DFT results

Task: estimate the HSE06+BSE result for trigonal GaAl6BN8 (space group P3m1, no. 156) (using the InAl6BN8 cell parameters).
Answer: n(589 nm) with excitonic effects 2.301

Q: What does GAM give for orthorhombic HfMnCoPt (space group Pmmm, no. 47)?
A: The average DOS within approximately ±0.2 eV of the Fermi level is 0.468 states/eV per atom, the mean Fermi speed is 3.920 10⁵ m/s, the spin polarization near the Fermi level is -88.81 %, the largest single-site spin moment (m_max) is 3.426 Bohr magnetons, the magnetocrystalline anisotropy energy (MAE, easy axis positive) is 0.164 meV atom⁻¹ and the volumetric magnetocrystalline anisotropy Kmc (positive for easy axis, negative for easy plane) is 1.838 MJ/m³.

Q: What does MS-B86bl give for orthorhombic LuScSi2 (space group Amm2, no. 38)?
A: The average DOS within approximately ±0.2 eV of the Fermi level is 0.471 states/eV per atom and the mean Fermi speed is 4.848 10⁵ m/s.

Task: estimate the r2SCAN result for monoclinic HfZr2NiSi4 (space group Pm, no. 6).
Answer: minimum distance from Si to its nearest neighbors 2.266 Å and maximum first-shell bond length around silicon 3.291 Å

Q: What does PBEsol give for Sr2Nb2O7 (space group Cmc21) (-1% uniaxial strain along [100]) (remark: doubtful)?
A: The mh* (harmonic average over directions) is 1.876 m₀.

Task: estimate the AM05 result for rhombohedral Zr2WTi2C5 (space group R3m, no. 160) (uniaxial strain ε = +1% along [0001]).
Answer: average DOS within approximately ±0.2 eV of the Fermi level 0.252 states/eV per atom

Task: estimate the LDA result for tetragonal CHN (at a pressure of 1 GPa).
Answer: V/N 9.9 A^3/atom

Task: estimate the B1WC result for triclinic Au2CuAsO4 (space group P1, no. 1).
Answer: theoretical direct band gap 1.545 eV

Task: estimate the r2SCAN result for Sc4Ni6SiGe (space group P-3m1) (+1.6% uniaxial strain along [11-20], other dimensions held).
Answer: theoretical bandgap 0.00 eV

Task: estimate the r2SCAN result for monoclinic MgV2P2O10 (space group C2/m, no. 12) (uniaxial strain ε = -1% along [010]).
Answer: largest single-site spin moment (m_max) 1.039 Bohr magnetons, total energy per atom referenced to zero strain 1.209 meV atom⁻¹ and axial stress under uniaxial loading (tensile positive) -2.986 GPa

Q: What does r2SCAN+D3(BJ) give for orthorhombic Sb (space group Imma, no. 74)?
A: The V/N is 30.0 A^3/atom.
Measurements on Sb (R-3m) find a volume of 30.21 Å³/atom (299 K, diffraction).

Task: estimate the BEEF-vdW result for orthorhombic Zr2NbReS8 (space group Imm2, no. 44).
Answer: theoretical bandgap 0.00 eV

Q: What does r2SCAN give for tetragonal La2Cr2CSi2 (space group I4/mmm, no. 139) (at a pressure of 4 GPa)?
A: The average DOS within approximately ±0.2 eV of the Fermi level is 0.730 states/eV per atom.

Task: estimate the r2SCAN result for beta-Al2TiO5 (space group Cmcm, no. 63) (ε = +2% along [001], all other strain components zero).
Answer: average nearest-neighbor distance ⟨dNN⟩ 1.854 Å, minimum distance from O to its nearest neighbors 1.832 Å and maximum first-shell bond length around oxygen 2.177 Å

Task: estimate the PBEsol result for hexagonal Ni6ZnPb (space group P-6m2, no. 187).
Answer: average DOS within approximately ±0.2 eV of the Fermi level 1.146 states/eV per atom, spin polarization near the Fermi level -37.56 % and largest single-site spin moment (m_max) 0.177 Bohr magnetons

Q: What does rev-vdW-DF2 give for orthorhombic ordered InTe0.5S0.5 (space group Ima2, no. 46) ((001) biaxial strain, ε∥ = +2.4%, ε⊥ = 0)?
A: The total energy per atom referenced to zero strain is 6.312 meV atom⁻¹ and the average in-plane normal stress (+ tensile, − compressive) is 1.326 GPa.